compound & space group & case & theory & average volume per atom [Å3/atom] & experimental value \\
\hline
ordered BaZr$_{0.5}$Ti$_{0.5}$O$_{3}$ & P4/mmm & -2.4% equibiaxial strain in (110) & PBE & 13.7 & - \\
B$_{4}$N$_{3}$P & P-6m2 & - & PET-MAD-S 1.6+D3(BJ) (machine-learned potential) & 11.4 & - \\
CdZn3SeSTe2 & Cm & - & PBEsol & 25.6 & - \\
Sc3HfRu8 & R3m & - & LDA & 15.5 & - \\
Ga4PAs3 & Amm2 & +3% biaxial strain in the (001) plane & GFN1-xTB (tight binding) & 24.3 & - \\
hcp Al & P63/mmc & -1% biaxial strain in the (0001) plane & r²SCAN & 15.7 & unstrained Al (Fm-3m): volume 16.60 Å³/atom (diffraction) \\
WMoSe2Te2 & P-6m2 & -0.5% biaxial strain in the (0001) plane & r2SCAN+D3(BJ) & 22.7 & - \\
MoZrN$_{2}$ & P-6m2 & - & PBEsol & 10.8 & - \\
ordered Zr$_{0.75}$Ti$_{0.25}$S$_{2}$ & Amm2 & under 4.5 GPa pressure & optB88-vdW & 19.4 & - \\
ordered ZnS$_{0.6}$Se$_{0.4}$ & R3m & +3% equibiaxial strain in (10-10) & PBE & 22.1 & - \\
LuInGaAlO$_{6}$ & Cm & +2.4% [010] uniaxial strain & PET-OMAD-S (machine-learned potential) & 11.5 & - \\
Sr2InVS6 & Pmm2 & under 4 GPa & PBEsol & 22.1 & - \\
ordered In$_{0.5}$Ga$_{0.5}$P$_{0.75}$Sb$_{0.25}$ & Cmm2 & chemically ordered, Imm2 & PET-OMat-S+D3(BJ) (machine-learned potential) & 24.9 & - \\
half-Heusler TaFeSb & F-43m & - & r2SCAN+rVV10 & 17.2 & - \\
W2SSe3 & P-6m2 & P-6m2 order with 20% unlike pairs & PET-OMAD-S+D3(BJ) (machine-learned potential) & 18.2 & - \\
CoPdCu & P-3m1 & +0.75% biaxial strain in the (0001) plane & SevenNet-0 (machine-learned potential) & 13.2 & - \\